{"formula": "Cu3Co(PO4)4", "sg": "Pm, #6", "xc": "r2SCAN+U", "volume per atom [Å^3/atom]": 12.3}
{"formula": "Ba2Nd2Co4O11", "sg": "P2/m", "xc": "r2SCAN+U", "volume per atom [Å^3/atom]": 12.5, "lab value": "Ba2Nd2Co4O11 (Pmmm): volume = 12.16 Å³/atom (diffraction)"}
{"formula": "La2Ag4Zn3Ga", "sg": "P-4m2", "xc": "r2SCAN", "volume per atom [Å^3/atom]": 21.1}
{"formula": "Ti5WRh4", "sg": "P4/mmm, #123", "xc": "r2SCAN", "volume per atom [Å^3/atom]": 15.0}
{"formula": "NaTlSr2Cl6", "sg": "R3", "xc": "r2SCAN+rVV10", "volume per atom [Å^3/atom]": 30.8}
{"formula": "K3Y2BiO6", "sg": "C2/m, #12", "xc": "r2SCAN", "volume per atom [Å^3/atom]": 16.4}
{"formula": "Na8ZrP4", "sg": "Fd-3m, #227", "xc": "r2SCAN", "volume per atom [Å^3/atom]": 24.2}
{"formula": "Ni5Cu2Al", "sg": "Pbam, #55", "xc": "r2SCAN", "volume per atom [Å^3/atom]": 10.9}
{"formula": "Na3LaU2S6", "sg": "C2/m, #12", "xc": "r2SCAN", "volume per atom [Å^3/atom]": 24.6}
{"formula": "Fr2SnO3", "sg": "Cmcm, #63", "xc": "r2SCAN", "volume per atom [Å^3/atom]": 22.6}
{"formula": "W2B3", "sg": "Imm2", "xc": "r2SCAN", "volume per atom [Å^3/atom]": 9.7}
{"formula": "CaMgGa", "sg": "Pnma, #62", "xc": "r2SCAN", "volume per atom [Å^3/atom]": 24.4}
{"formula": "CsTlNbCl6", "sg": "C2/c, #15", "xc": "r2SCAN+rVV10", "volume per atom [Å^3/atom]": 32.7}
{"formula": "Li4NiSbO6", "sg": "C2, #5", "xc": "r2SCAN+U", "volume per atom [Å^3/atom]": 9.0}
{"formula": "Cs3CaNp2O9", "sg": "P-3m1, #164", "xc": "r2SCAN", "volume per atom [Å^3/atom]": 17.0}
{"formula": "Ba8AgZn2", "sg": "C2/m, #12", "xc": "r2SCAN", "volume per atom [Å^3/atom]": 44.9}
{"formula": "Ag8In2Ga", "sg": "C2/m, #12", "xc": "r2SCAN", "volume per atom [Å^3/atom]": 18.0}
{"formula": "V2Sb(PO4)3", "sg": "C2/c", "xc": "r2SCAN+U", "volume per atom [Å^3/atom]": 12.9}
{"formula": "YCuBC", "sg": "P4/nmm", "xc": "r2SCAN", "volume per atom [Å^3/atom]": 12.6}
{"formula": "TiCo2Cu", "sg": "P4/mmm, #123", "xc": "r2SCAN", "volume per atom [Å^3/atom]": 11.6}
{"formula": "K2CdBr3Cl", "sg": "Immm", "xc": "r2SCAN+rVV10", "volume per atom [Å^3/atom]": 32.6}
{"formula": "Sr2Ir3CuGe4", "sg": "P-4m2, #115", "xc": "r2SCAN", "volume per atom [Å^3/atom]": 18.9}
{"formula": "SrCu8Zn4", "sg": "I4/mmm", "xc": "r2SCAN", "volume per atom [Å^3/atom]": 14.2}
{"formula": "Li10Zn4O9", "sg": "P42/nmc, #137", "xc": "r2SCAN", "volume per atom [Å^3/atom]": 9.4}
{"formula": "K4HF3", "sg": "Pm-3m, #221", "xc": "r2SCAN", "volume per atom [Å^3/atom]": 19.4}
{"formula": "Nb5Au4Si4", "sg": "I4/m", "xc": "r2SCAN", "volume per atom [Å^3/atom]": 16.4}
{"formula": "K2Tl3PuO6", "sg": "C2/m, #12", "xc": "r2SCAN+U", "volume per atom [Å^3/atom]": 19.0}
{"formula": "Hf4Rh5Pt", "sg": "C2/m", "xc": "r2SCAN", "volume per atom [Å^3/atom]": 16.5}
{"formula": "RbInS2", "sg": "I4/mcm, #140", "xc": "r2SCAN+rVV10", "volume per atom [Å^3/atom]": 26.8, "lab value": "RbInS2 (C2/c): volume = 29.33 Å³/atom (diffraction)"}
{"formula": "Fr2TeO2F4", "sg": "C2/m, #12", "xc": "r2SCAN", "volume per atom [Å^3/atom]": 20.5}
{"formula": "Rb2CdGeTe4", "sg": "I-42m, #121", "xc": "r2SCAN+rVV10", "volume per atom [Å^3/atom]": 34.8}
{"formula": "LiTlTcBr6", "sg": "P-31c, #163", "xc": "r2SCAN+rVV10", "volume per atom [Å^3/atom]": 30.7}